## SnGe3C2 (space group P3m1)
PET-OMAD-S (machine-learned potential) results
bulk modulus B: 102 GPa

## ruthenium diboride (space group Pmmn, no. 59), -1% biaxial strain parallel to (100)
HISS results
average volume per atom: 8.6 Å³/atom
measured: unstrained RuB2 (Pmmn): volume 8.97 Å³/atom (diffraction)

## CsLuS₂ (space group P6₃/mmc, no. 194)
r²SCAN results
lowest optical phonon frequency at Γ (imaginary shown as negative): 35.30 cm^-1
mean clamped-ion dielectric constant: 4.715
orientationally averaged refractive index in the long-wavelength limit: 2.171
linear birefringence (e-ray index minus o-ray index): -0.118

## Ga₂AlN₂P (space group Imm2, no. 44), +1.6% biaxial strain parallel to (001)
HSE06 results
theoretical min. direct gap: 1.306 eV

## In₄Se₃S (space group Cm, no. 8)
r2SCAN+D3(BJ) results
average volume per atom: 28.8 Å³/atom

## MgCdS2 (space group P4/mmm)
PBEsol results
remark: without LO-TO splitting
ω_max(Γ): 274 cm^-1

## ZrZn₂Si (space group P4/mmm, no. 123), using the TiZn₂Si cell parameters
AM05 results
DOS near EF (about ±0.2 eV): 0.221 states/eV per atom
⟨vF⟩: 8.848 10⁵ m/s

## chalcopyrite copper indium diselenide (space group I4̄2d, no. 122)
r²SCAN results
remark: doubtful
c-axis lattice thermal conductivity at 300 K: 7.327 W/mK
measured: thermal conductivity 3.7 W/(m K) (chalcopyrite, 300 K)

## ilmenite lithium niobate, [11̄00], [112̄0] shear strain component = +3%
PBEsol results
energy difference ΔE with respect to the unstrained lattice: 1.711 meV per atom
τ: 1.649 GPa

## MgSc2Hf (space group P4/mmm)
r2SCAN+SOC results
enthalpy of formation: -0.04 eV atom⁻¹

## Ba₂Mg₃Al (space group R3̄m, no. 166)
HSE06 results
DOS near EF (about ±0.2 eV): 0.739 states/eV per atom
Voigt–Reuss–Hill shear modulus: 16.29 GPa
Hill Young's modulus EH: 40.44 GPa
single-crystal elastic constant C11: 48.19 GPa
single-crystal elastic constant C12: 17.36 GPa
single-crystal elastic constant C13: 13.95 GPa

## delafossite copper gallium oxide (space group R3̄m, no. 166)
r²SCAN results
remark: without LO-TO splitting
ω_max(Γ): 726 cm^-1
measured: highest zone-centre phonon 729 cm⁻¹ (rhombohedral delafossite, Raman spectroscopy)

## ZrRu₂Sn (space group Fm3̄m, no. 225)
r2SCAN-L results
DOS near EF (about ±0.4 eV): 0.241 states/eV per atom

## CsRb₃Se₂ (space group P4̄m2, no. 115)
r2SCAN+D3(BJ)-ATM results
average volume per atom: 44.3 Å³/atom

## Sc2Se2Te (space group Immm)
PBEsol results
remark: doubtful
low-frequency dielectric constant: 24.5

## PbSnSSe (space group R3̄m, no. 166), -1% biaxial strain parallel to (0001)
PBEsol results
remark: without LO-TO splitting
ω_max(Γ): 227 cm^-1

## LuZn3InO6 (space group R3m)
PBE0 results
theoretical min. direct gap: 3.422 eV

## CsPS₂ (space group R3̄m, no. 166)
TASK results
average electron effective mass: 0.26 m₀

## SrMg₂In₂ (space group I4/mmm, no. 139)
PBEsol results
enthalpy of formation: -0.20 eV atom⁻¹

## SrCuN (space group P42/mmc)
PBEsol results
single-crystal elastic constant C44: 35.44 GPa
ν_VRH: 0.293
longitudinal acoustic velocity (polycrystalline average): 5.300 km/s
vt (polycrystal): 2.868 km/s
Debye temperature from elastic constants: 370.7 K

## Be2Zn2Te3Se (space group C2)
PET-MAD-S 1.6 (machine-learned potential) results
average volume per atom: 23.9 Å³/atom

## Hf₂SnS₃Se₃ (space group R3, no. 146)
r2SCAN+rVV10 results
remark: without LO-TO splitting
ω_max(Γ): 315 cm^-1

## Pd₃Au (space group I4/mmm, no. 139), -2.25% biaxial strain in (100), no Poisson relaxation
r²SCAN results
lowest optical phonon frequency at Γ (imaginary shown as negative): 135.9 cm^-1

## Sn2Ge7Si3 (space group P3m1), +4.5% shear strain between [1-100] and [11-20]
r²SCAN results
energy difference ΔE with respect to the unstrained lattice: 7.288 meV per atom
τ: 2.220 GPa